compound  space group  case  functional  remark  result  measured
Sc4IrZn3  P4/mmm  -  DFT-PBEsol  without LO-TO splitting  highest optical phonon frequency at Γ 265 cm^-1  -
ordered Na0.5Li0.5CuS  Imm2  -  DFT (LDA)  -  harmonic mean of the directional hole effective masses 0.204 m₀  -
TiRuCoGa  F-43m  -  DFT-HSE06  doubtful  calculated minimum direct band gap 0.461 eV  -
ordered ZrS2Br1.5Cl0.5  P1  -  SCAN  -  calculated band gap Eg 1.67 eV  -
ordered Ga0.5Al0.5BN2  R3m  -  mBJ  -  harmonic mean of the directional hole effective masses 0.730 m₀  -
KLiZnTe2  P3m1  -  vdW-DF3-opt2  -  formation energy from the elements -0.85 eV/atom  -
LuCoH6  R-3m  (0001)-plane biaxial strain: +0.75%  DFT-HSE06  -  calculated band gap Eg 2.22 eV  -
MoMn2Si  Fm-3m  -  DFT-r2SCAN  -  density of states N(E) averaged over approximately EF ± 0.2 eV 0.489 states/eV per atom; average band velocity magnitude at EF 2.192 10⁵ m/s; arithmetic mean of the Voigt and Reuss shear moduli 141.3 GPa; E_VRH 363.9 GPa; single-crystal elastic constant C11 472.3 GPa; single-crystal elastic constant C12 191.1 GPa  -
CsMgSbBr6  P312  at 1.5 gigapascals  DFT-PBEsol  -  calculated band gap Eg 2.75 eV  -
NbRu2Pt  P4/mmm  -  DFT-HSE06  without LO-TO splitting  highest optical phonon frequency at Γ 219 cm^-1  -
AuSb  I4/mmm  -  vdW-DF3-opt2  -  average volume per atom 23.4 Å³/atom  -
MgTiGa2  P4/mmm  -  DFT-r2SCAN  -  formation energy from the elements -0.35 eV/atom  -
MgTe  R-3m  -  rev-vdW-DF2  -  average volume per atom 33.3 Å³/atom  MgTe (P63mc): volume 32.42 Å³/atom (diffraction)
InAlSb2  R3m  +0.8% uniaxial strain along [11-20]  DFT-r2SCAN  without LO-TO splitting  highest optical phonon frequency at Γ 319 cm^-1  -
InAl3Sb4  Pmm2  -1.6% uniaxial strain along [100]  PBEsol+D3  -  total energy per atom referenced to zero strain 1.830 meV atom⁻¹; longitudinal stress in uniaxial tension (+) or compression (−) -1.229 GPa  -
Sc6Sn2SiTe3  C2/m  -  HSEsol+SOC  -  density of states N(E) averaged over approximately EF ± 0.4 eV 0.173 states/eV per atom  -